Calculations on a (110)-oriented Hf3RuZn2 surface [No. 123] (film 9.1 angstroms in thickness) with r2SCAN yield a mean nearest-neighbour distance of 2.752 angstrom, a film thickness measured between the outermost atomic centers of 7.044 angstrom and a closest atom–atom distance of 2.625 angstrom. With HSE06, we obtain for InAsP2Se6 [No. 4] an In–neighbour distance averaged over the 12 closest atoms of 3.658 angstrom. In experiments on CsAu (Pm-3m), the volume is 38.71 Å³/atom (diffraction). Calculations on CsCl-type caesium auride with r2SCAN yield an atomic volume of 39.2 Å³/atom. With MVS, we obtain for a (110)-oriented Ca5PdAg4 surface [No. 123] (film 10.2 angstroms in thickness) an electron work function of 2.76 eV. With HSE06, we obtain for Rb2SrZn2S4 [C2/m] a calculated VBM–CBM gap of 3.25 eV. Calculations on SrRhCoAs2 [No. 119] with PBEsol (remark: without LO-TO splitting) yield a maximum zone-center phonon frequency (no LO-TO splitting) of 275 1/cm. With HSE06, we obtain for a (010)-oriented Ba3In2Bi4 surface [No. 12] (film 7.4 angstroms in thickness) (remark: doubtful: this k-mesh is coarse for a metal) a CBM depth below vacuum of 3.02 eV. Calculations on substitutional iridium on the hafnium site (Ir_Hf) in Co2HfSi2 [No. 139] (1 out of 5) with HSE06 (remark: doubtful: it includes the strain energy of another functional's geometry) yield a substitutional energy of 3.63 eV. Calculations on a neutral lithium interstitial defect (Li_i) in Cd3STe2 [No. 44] (30-site supercell) with HSE06 yield a calculated width of the largest electronic gap close to EF of 1.323 eV and a calculated electronic gap between occupied and empty levels of 0.000 eV. With SG4, we obtain for a (10-10)-oriented Ti2TaCu6 surface [No. 191] (film 12.6 angstroms in thickness) a density of electronic states g(E) within roughly 0.2 eV on either side of the Fermi level of 0.927 states/eV per atom. Calculations on Hf substituting for V in MgCuVO4 [Cmcm] (1 in 4) with PBEsol yield a total spin moment ms of the cell of 1 μB and a maximum local spin moment of 0.224 μB. Calculations on a neutral carbon vacancy defect (Vac_C) (next to 1 Si and 3 Ti) in TiSi2NbC4 [No. 156] (32-site supercell) with r2SCAN yield a density of electronic states g(E) within roughly 0.4 eV on either side of the Fermi level of 0.269 states/eV per atom.